DFT results

Zr2GeO6 in P-3m1 by SevenNet-l3i5+D3(BJ) (machine-learned potential) => volume 11 Å³/atom
ordered Ta0.5Nb0.5C in P4/mmm, under 10 GPa by DFT (PBE) => theoretical band gap 0.0 eV
TiCoNi2Al4 in Pm by rSCAN (remark: doubtful: it includes the strain energy of another functional's geometry) => formation energy -0.3 eV/atom
InSbSe2Te in R3m, (0001) in-plane biaxial strain of +2% by GW (G0W0 from PBE) (remark: doubtful: the step to a band edge, which was taken from another method's bands, may not hold here) => theoretical smallest direct gap 0.532 eV
Co2AgCu2 in C2/m by WC => magnetic moment 0.7 μB/atom
Pt3S2Se4 in C2/m, -2.4% [010] uniaxial strain, lateral dimensions fixed by rev-vdW-DF2 => mean distance to the nearest neighbour 2.454 Å, shortest distance from S to its first shell of neighbours 2.406 Å, longest distance from S to its first shell of neighbours 2.409 Å
lithium metathioborate in I-42d by MACE-MPA-0 (machine-learned potential) => lowest optical phonon at the zone centre (negative if imaginary) 151.7 cm⁻¹
Cd3ZnSe4 in Cm by DFT (LDA) => theoretical smallest direct gap 0.507 eV
B20 CoGe in P213, at 20 GPa by DFT (LDA) => volume 11 Å³/atom
W2NbCN2 in P3m1 by PET-OMAD-S (machine-learned potential) => lowest optical phonon at the zone centre (negative if imaginary) 103.0 cm⁻¹
LaCuPb in P63/mmc by PBE+D3(BJ) (remark: doubtful) => density of states within about 0.2 eV of the Fermi level 0.275 states/eV per atom
wurtzite boron monophosphide by RPBE => hole mass (harmonic mean over directions) 0.362 m_e
Sc2AgCuCl8 in P-4, (110) in-plane biaxial strain of +4.5% by DFT (PBEsol) => volume 29 Å³/atom
moissanite-6H (carborundum) by GFN1-xTB (tight binding) => lowest optical phonon at the zone centre (negative if imaginary) 123.2 cm⁻¹
ordered Na0.5Li0.5AlO2 in Pc by DFT (PBE) => electron effective mass 0.45 m_e
CuInPI in I2_12_12_1, (100) in-plane biaxial strain of +3% by DFT (LDA) => volume 26 Å³/atom
HfMo2N3 in P-3m1 by DFT (PBE) => formation energy -0.6 eV/atom
strontium manganese trioxide in Pm-3m by DFT (PBEsol) (remark: not the ground state) => density 5.814 g/cm³, mean distance to the nearest neighbour 2.052 Å, lattice constant a 3.790 Å, shortest distance from Mn to another atom 1.895 Å [experiment: a = 3.806 Å (room-temperature powder XRD)]
WC-type niobium(III) nitride in P-6m2, +0.5% strain applied along the [0001] axis by DFT (r2SCAN) => theoretical band gap 0.0 eV [experiment: unstrained NbN (Fm-3m): band gap 0 eV (a metal, no gap)]
PtNiCu2 in C2/m by DFT (PBE) => lattice constant a 8.671 Å, lattice constant b 2.675 Å, lattice constant c 4.465 Å, density 12.46 g/cm³, mean distance to the nearest neighbour 2.562 Å, β of the conventional cell 101.4 °
NbAsF in Cmmm by PET-MAD-S 1.6 (machine-learned potential) => formation energy -1.3 eV/atom
ordered Hf0.5Ti0.5Si2 in C2/m by DFT (LDA) => density 6.383 g/cm³, mean distance to the nearest neighbour 2.491 Å, lattice constant a 13.80 Å, lattice constant b 3.569 Å, lattice constant c 7.155 Å, β of the conventional cell 90.08 °
caesium in Im-3m by optB88-vdW => density of states within about 0.2 eV of the Fermi level 1.308 states/eV per atom, mean Fermi velocity 5.447 10⁵ m/s
GeBi2S2Te2, atomically thin sheet, uniaxial strain εyy = +0.8%, y in-plane and ⊥ shortest lattice vector by WC => theoretical band gap 0.8 eV